DFT results

* GeSi$_{10}$C$_{5}$ in P3m1, at 4 GPa: r²SCAN density 3.461 g/cm³, mean distance to the nearest neighbour 2.027 Å, shortest distance from Ge to its first shell of neighbours 1.868 Å, longest distance from Ge to its first shell of neighbours 1.868 Å, change in volume -14.73 %
* CdSn$_{2}$Se$_{2}$Te in I4/mmm: LDA energy of formation -0.40 eV per atom
* CdSn2As2 in R-3m: PET-MAD-S 1.6 (machine-learned potential) elastic constant C44 7.52 GPa, Poisson's ratio (Hill average) 0.361, longitudinal speed of sound in a polycrystal 3.224 km/s, transverse speed of sound in a polycrystal 1.506 km/s, elastic Debye temperature 173.1 K
* Sn2AlTaO6 in R-3: rev-vdW-DF2 volume 15.7 Å³ per atom
* PuSi2 in Cmmm: HSE06 (remark: doubtful: the cell isn't fully relaxed) density of states within about 0.4 eV of the Fermi level 0.434 states/eV per atom, largest spin moment on one atom 4.923 μB
* NiCu$_{4}$Al$_{2}$ in R$\bar{3}$m, +2.4% uniaxial strain along [11-20]: HSE06 density of states within about 0.2 eV of the Fermi level 0.257 states/eV per atom
* XeC2O4F2 in C2/m, at 3 GPa: HSE06+BSE binding energy of the lowest direct exciton 3.380 eV
* CoPtNi4 in Pm: PBEsol net moment 0.76 μB per atom
* C$_{5}$H$_{10}$N$_{2}$O$_{6}$ in P2$_{1}$, at 4 GPa: rVV10 (remark: without LO-TO splitting) top optical phonon 3533 cm⁻¹
* Ca$_{2}$SiTe$_{4}$ in Imma, Imma order with 62% unlike pairs: LDA (remark: doubtful: it includes the strain energy of another functional's geometry) energy relative to the Cmmm order 140.0 meV/atom
* In$_{2}$SeS in P$\bar{6}$m2: r²SCAN+D3(BJ) lattice constant a 3.947 Å, lattice constant c 16.63 Å, density 5.043 g/cm³, mean distance to the nearest neighbour 2.583 Å
* Cr$_{3}$C in Pnma: r²SCAN lattice constant a 5.185 Å, lattice constant b 6.580 Å, lattice constant c 4.481 Å, density 7.299 g/cm³, mean distance to the nearest neighbour 2.026 Å [measured: a = 5.12, b = 6.8, c = 4.58 Å (on the paper's own axes)]
* PtCuF$_{6}$ in R$\bar{3}$, at 4 GPa: r²SCAN volume 11.3 Å³ per atom [measured: PtCuF6 (P-1) at ambient pressure: volume = 12.28 Å³/atom (diffraction)]
* La$_{2}$TaN$_{3}$O in Immm: HSE06 calculated smallest direct gap 1.263 eV, hole mass (harmonic mean over directions) 0.383 m_e, shear modulus (Hill average) 104.4 GPa, Young's modulus (Hill average) 265.7 GPa, Poisson's ratio (Hill average) 0.273, longitudinal speed of sound in a polycrystal 6.332 km/s
* orthorhombic nickel germanide, +2.25% shear strain between [010] and [100]: r²SCAN calculated band gap 0.00 eV
* Cs$_{2}$ScAgH$_{6}$ in Fm$\bar{3}$m: r²SCAN+rVV10 (remark: doubtful: it includes the strain energy of another functional's geometry) energy of formation -0.20 eV per atom